- TiO2 (Pnma): DFT-PBEsol maximum distance from O to its first-shell neighbors 1.981 Å
- HfWN2 (P-3m1): revPBE (remark: doubtful: it includes the strain energy of another functional's geometry) ΔEf -0.78 eV/atom
- AlNb (Cmme, No. 67), lattice parameters set to WAl values: DFT (LDA) D(E) averaged from about 0.2 eV below to about 0.2 eV above EF 0.413 states/eV per atom, mean magnitude of the group velocity on the Fermi surface 5.778 10⁵ m/s
- B1 scandium monophosphide: DFT-PBEsol atomic volume 18.1 Å^3/atom; vs experiment: volume 18.74 Å³/atom (diffraction)
- In6Te (R-3m, No. 166): DFT-r2SCAN calculated band gap Eg 0.26 eV
- GeSn2N4 (Pm): HSE06@PBE calculated band gap Eg 1.66 eV
- AlAsBN (R3m, No. 160): rev-vdW-DF2 atomic volume 12.8 Å^3/atom
- rutile cobaltous fluoride: r2SCAN+rVV10 maximum spin magnetic moment on a single atom 2.742 Bohr magnetons; vs experiment: ordered moment 2.57 μB (for Co, at a low temperature)
- Al2NP (P-6m2, No. 187): PBE+D3(BJ) ΔEf 0.04 eV/atom
- Ga2Al3BN6 (P3m1): MACE-MPA-0 (machine-learned potential) ΔEf -0.91 eV/atom
- BiYO3 (Pmm2): PBE+D3(BJ) crystallographic density Dx 6.934 g/cm^3, mean nearest-neighbour distance 2.252 Å, length of lattice vector a 3.568 Å, b 4.058 Å, length of lattice vector c 5.722 Å, average distance from the Y site to its 6 nearest neighbors 2.279 Å
- BrCdSbSn (Pmmn, No. 59), uniaxial strain ∥ [010]: -1.5%: DFT-PBEsol D(E) averaged from about 0.2 eV below to about 0.2 eV above EF 0.274 states/eV per atom, ΔE vs. the undeformed cell 0.440 meV atom⁻¹, uniaxial stress (+ tensile, − compressive) -0.357 GPa
- indium(II) telluride (P63/mmc, No. 194), uniaxial strain ∥ [11-20]: +0.8%: HSE06@PBE calculated band gap Eg 0.66 eV; vs experiment: InTe (P63/mmc): band gap 2.1 eV (film, 1 layer, scanning tunnelling spectroscopy)
- CdIn2O6Sn (P-6m2, No. 187): DFT-r2SCAN ΔEf -1.51 eV/atom
- ordered PtGe0.25Si0.75 (R3, No. 146), lattice parameters set to Ni4GeSi3 values: DFT-PBE calculated band gap Eg 0.00 eV
- 6H-SiC (P63mc), started as P63mc (form 2): HSEsol calculated band gap Eg 2.90 eV; vs experiment: band gap 3.02 eV (6H, 298 K)
- L12 ScGa3 (Pm-3m): DFT-PBEsol (remark: without LO-TO splitting) maximum zone-center phonon frequency (no LO-TO splitting) 255 cm^-1
- ordered W0.5Mo0.5N (P-3m1, No. 164), (10-10) plane strained biaxially by +1%: DFT-PBEsol atomic volume 10.0 Å^3/atom
- Li3AsO4 (Pmn21), +1.2% uniaxial strain along [001]: HSE06@PBE calculated Eg (direct) 6.246 eV
- ordered Hf0.25Zr0.75C (Pm-3m, No. 221): PET-OMat-S (machine-learned potential) ΔEf -0.94 eV/atom
- ordered FeGa0.5Al0.5 (P4/mmm, No. 123): MACE-MPA-0 (machine-learned potential) minimum optical phonon frequency ω_min at the Γ point (imaginary modes negative) 181.6 cm^-1
- HfTaNb2N4 (P3m1), P3m1 order with 20% unlike pairs: DFT-PBE crystallographic density Dx 11.38 g/cm^3, mean nearest-neighbour distance 2.215 Å
- ordered BaZr0.5Ti0.5O3 (P4/mmm, No. 123), +1.5% [001]/[100] shear strain: DFT-PBEsol calculated Eg (direct) 2.330 eV
- N4Ti2VZr (P2/m, No. 10), (010) plane strained biaxially by +1%: PET-OMat-S (machine-learned potential) ΔE vs. the undeformed cell 2.839 meV atom⁻¹, mean biaxial stress (tension positive) 4.491 GPa
- clinopyroxene cobalt metagermanate, non-spin-polarized: DFT-r2SCAN length of lattice vector a 9.482 Å, b 8.639 Å, length of lattice vector c 5.079 Å, crystallographic density Dx 5.811 g/cm^3; vs experiment: CoGeO3 (monoclinic pyroxene, C2/c): a = 9.662, b = 8.993, c = 5.17 Å (300 K, powder XRD, on the paper's own axes)
- CuO4VZn (P4122, No. 91): PBE+U calculated k-mesh bandgap (can be wider than the actual bandgap, values under 0.1 eV given as 0) 0.00 eV
- gallium mononitride (P63/mmc, No. 194): rev-vdW-DF2 atomic volume 15.8 Å^3/atom; vs experiment: GaN (P63mc): volume 11.52 Å³/atom (diffraction)
- ordered GaTe0.5Se0.25S0.25, 2D slab, uniaxial strain εxx = -1%, x ∥ shortest lattice vector: HSE06@PBE (remark: doubtful) IP 5.84 eV
- C5Sn6 (C2/m, No. 12), +6.75% [010]/[001] shear strain: DFT (LDA) calculated band gap Eg 0.00 eV
- CoInMnNb (F-43m, No. 216), lattice parameters set to NbMnCoAl values: DFT (LDA) density of states at the Fermi level 0.178 states/eV per atom, mean magnitude of the group velocity on the Fermi surface 1.791 10⁵ m/s
- Ga2InLuO6 (P-3m1, No. 164), lattice parameters set to ScInGa2O6 values: DFT-PBEsol CBM effective mass 0.28 m₀
- ordered Ge0.25Si0.75 (R3m, No. 160), (0001) plane strained biaxially by +3%: GW (G0W0 from PBE) calculated band gap Eg 0.86 eV